How well do first-principles methods describe PdAsS (P213)?

### Volume
| source | value | notes |
|---|---|---|
| expt. | 17.56 Å³/atom | diffraction |
| PBEsol | 17.34 Å³/atom | calculated |
| PBE | 18.2 Å³/atom | calculated |
| LDA | 16.96 Å³/atom | calculated |
| r2SCAN+rVV10 | 17.7 Å³/atom | calculated |
| PET-OMAD-S (machine-learned potential) | 17.39 Å³/atom | calculated |
| MACE-MPA-0 (machine-learned potential) | 17.99 Å³/atom | calculated |
| r2SCAN | 17.93 Å³/atom | calculated |

### Lattice constant a
| source | value | notes |
|---|---|---|
| expt. | 5.951 Å | diffraction |
| PBEsol | 5.926 Å | calculated |
| r2SCAN | 5.991 Å | calculated |